Computed values

formula  space group  case  experimental value  theory  remark  result
Ga2PAs  P3m1, No. 156  ε_biax = +2.4% in the (0001) plane, all other strains zero  -  GGA-PBEsol  -  energy relative to the unstrained cell 13.42 meV/atom; mean in-plane stress, positive in tension 4.157 GPa
Li4NH  I41/a  -  -  revPBE+D3(BJ)  -  calculated band gap 2.20 eV
3R-InSe  -  -  bulk modulus 35 GPa (3-layer polytype, ultrasonic measurement)  r2SCAN+D3(BJ)-ATM  -  bulk modulus 26 GPa
PdSe  P42/m, No. 84  (001) in-plane biaxial strain of +3%  unstrained PdSe (P42/mbc): volume 19.50 Å³/atom (153 K, diffraction)  GGA-PBE  -  volume 21.1 Å³/atom
CrI2  P21, No. 4  -  -  PBE+D3(BJ)  -  shortest distance from Cr to its first shell of neighbours 2.726 Å; longest distance from Cr to its first shell of neighbours 2.741 Å
VWC2  Pmm2, No. 25  -  -  MACE-MPA-0 (machine-learned potential)  -  volume 9.8 Å³/atom
TiSiO4  R-3m  -  -  SevenNet-0+D3(BJ) (machine-learned potential)  -  lowest optical phonon at the zone centre (negative if imaginary) -180.6 cm⁻¹
SnSSe  -  isolated sheet  -  r2SCAN+D3(BJ)  doubtful  electron affinity 5.04 eV
K2ClBr  R-3m, No. 166  (0001) in-plane biaxial strain of +0.75%  -  GGA-PBEsol  -  volume 32.6 Å³/atom
MoReSn2S8  P3m1, No. 156  -  -  rev-vdW-DF2  -  density of states within about 0.4 eV of the Fermi level 0.233 states/eV per atom
CdZnSiO4  Imma, No. 74  -  -  MACE-MPA-0 (machine-learned potential)  -  shear modulus (Hill average) 53.07 GPa; Young's modulus (Hill average) 139.2 GPa
Cu  Fm-3m, No. 225  -  shear modulus 46.4 GPa (polycrystal, 293 K, annealed electrolytic copper), Young's modulus 129.8 GPa (isotropic), C11 168 GPa (single crystal, 300 K), C12 121.4 GPa (fcc)  RPBE  -  density of states within about 0.2 eV of the Fermi level 0.311 states/eV per atom; mean Fermi velocity 10.80 10⁵ m/s; shear modulus (Hill average) 46.85 GPa; Young's modulus (Hill average) 124.8 GPa; elastic constant C11 156.3 GPa; elastic constant C12 107.5 GPa
CdZnS2  P3m1, No. 156  -  -  PET-OMAD-S+D3(BJ) (machine-learned potential)  -  volume 21.3 Å³/atom
GeSi2O6  C2, No. 5  uniaxially strained by +2% along [100]  -  DFT-LDA  doubtful: it includes the strain energy of another functional's geometry  energy relative to the unstrained cell 4.204 meV/atom
MoSnS2Se2  -  sheet  -  DFT-LDA  doubtful  work function 5.65 eV
NbWAl6  P4/mmm, No. 123  -  -  PET-MAD-S 1.6 (machine-learned potential)  -  formation energy -0.34 eV/atom
MgNi2O3  P-3m1, No. 164  -  -  PET-OMat-S (machine-learned potential)  -  lowest optical phonon at the zone centre (negative if imaginary) 157.9 cm⁻¹
ScTaO4  P21, No. 4  uniaxially strained by +0.5% along [100]  -  GGA-PBE  -  longest distance from O to its first shell of neighbours 2.233 Å; mean transverse strain -0.143 %
TaNbO4  P21/c, No. 14  ε_biax = -1.5% in the (010) plane, all other strains zero  -  r²SCAN  -  mean distance to the nearest neighbour 1.982 Å; shortest distance from O to its first shell of neighbours 1.980 Å; longest distance from O to its first shell of neighbours 2.079 Å
Na2Cu2SeTe  P4mm, No. 99  -  -  HSE  -  calculated smallest direct gap 1.399 eV
ScBN2  P3m1  -  -  GW (G₀W₀@LDA)  -  calculated band gap 2.96 eV
LiSbTi2S6  R3, No. 146  uniaxially strained by -0.75% along [0001]  -  GGA-PBE  -  calculated smallest direct gap 0.706 eV
Na5LiSe6  P-62m  -0.8% uniaxial strain along [001]  -  GGA-PBEsol  -  density of states within about 0.4 eV of the Fermi level 0.288 states/eV per atom; energy relative to the unstrained cell 0.203 meV/atom; uniaxial stress, positive in tension -0.292 GPa
ScTaPd2Ga2  Pmc21, No. 26  -  -  MACE-MPA-0 (machine-learned potential)  -  volume 16.7 Å³/atom